Simulation summary

formula	symmetry	case	measured	functional	remark	result
ordered GeTe0.25S0.75	-	2D slab	-	MACE-MPA-0 (machine-learned potential)	-	mixing enthalpy ΔH_mix with respect to GeS and GeTe in the same 2D structure 25.93 meV atom⁻¹
Ni2GaAl2	No. 156	-	-	LDA	-	bulk modulus B 157 GPa
kesterite copper zinc tin sulphide	-	neutral Va_Cu (site 2 of 2), 32-atom cell, from the pure elements	-	MACE-MPA-0 (machine-learned potential)	-	E_f 0.65 eV
CaHF	F-43m	(110) surface, 9.5 Å film	-	PBEsol	-	electron affinity χ 0.91 eV
L12 HfRh3	-	neutral Va_Hf, 32-atom cell	-	PBE	-	density of electronic states g(E) within roughly 0.4 eV on either side of the Fermi level 1.049 states/eV per atom
IrCoSi2 (100) surface	No. 4	4.6 Å film	-	vdW-DF	-	ionisation energy 4.77 eV
Fe3Ni2	R-3m	(0001) surface, 8.1 Å film	-	r2SCAN	doubtful: it includes the strain energy of another functional's geometry	surface energy γ 2.32 J/m2
nitratine (nitrate of soda)	No. 167	Ge_N, 1 in 6	-	r2SCAN	-	lattice constant a 5.164 Å; unit cell dimension c 16.52 Å; average distance from the dopant site to its 3 nearest neighbors 1.688 Å; relative change in volume per atom 4.460 %
Hf2ZrS6	C2/m	sheet, 1 layer	-	LDA	-	electron affinity χ 5.57 eV
BaSrTiSnO6	No. 47	-	-	MACE-MPA-0 (machine-learned potential)	doubtful: the cell and its end members may not have kept one structure	mixing enthalpy with respect to P4/mmm Ba2TiSnO6 and P4/mmm Sr2TiSnO6 2.779 meV atom⁻¹
WSSe	No. 8	2D slab, 2 layers	-	PBE+D3(BJ)	-	energy of cleavage 0.61 J/m2
ScHfAg2	No. 123	-	-	LAK	-	density of electronic states g(E) within roughly 0.4 eV on either side of the Fermi level 0.955 states/eV per atom
Ta6In5	No. 194	Pb_In (next to 9 Ta), 1 in 20	-	r2SCAN+rVV10	-	density of electronic states g(E) within roughly 0.4 eV on either side of the Fermi level 0.436 states/eV per atom
ordered NbAs0.75P0.25 (010) surface	No. 8	8.5 Å film	-	r2SCAN	-	vacuum work function 4.49 eV
gallium monosulfide (GaS)	No. 187	2D slab, 2 layers	-	r2SCAN+rVV10	-	conduction-band effective mass 0.51 mₑ
NbW2S6	No. 8	-	-	r2SCAN	-	density of electronic states g(E) within roughly 0.2 eV on either side of the Fermi level 0.302 states/eV per atom
Fe4Co (001) surface	No. 15	8.8 Å film	-	PBEsol	doubtful	surface energy γ 4.06 J/m2
β-aluminum trihydride	-	-	formation enthalpy -7.99 kJ/mol, or -0.0207 eV per atom (by differential scanning calorimetry)	r2SCAN	-	formation energy from the elements -0.06 eV per atom
AuAlSb4O12	No. 10	neutral Va_Sb (site 1 of 2), 36-atom cell, from the pure elements	-	PET-OMAD-S (machine-learned potential)	-	E_f 5.04 eV
Ba4Zr2HfTiO12	No. 107	N_O (site 5 of 5), 8.33% N	-	optB88-vdW	-	total spin moment ms of the cell 1 μ_B; maximum local spin moment 0.753 μ_B
indium monoantimonide-I (110) surface	-	13.9 Å film	-	LDA	doubtful: it includes the strain energy of another functional's geometry	surface energy γ 0.55 J/m2
Mg5ZnO6	C2/m	F substituting for O (next to 4 Mg and 2 Zn), 1 in 12	-	vdW-DF2	doubtful: it includes the strain energy of another functional's geometry	substitution energy E_sub 1.31 eV
RuIrSi2	-	slab model of the (110) surface, about 15 Å thick, with Co for the outermost Ru	-	PBEsol	-	vacuum work function 4.94 eV
Ta3Nb4W	Pmmm	-	-	LDA	-	density of electronic states g(E) within roughly 0.4 eV on either side of the Fermi level 1.203 states/eV per atom; mixing enthalpy with respect to Pmmm Ta3W5 and Pmmm Ta3Nb5 9.641 meV atom⁻¹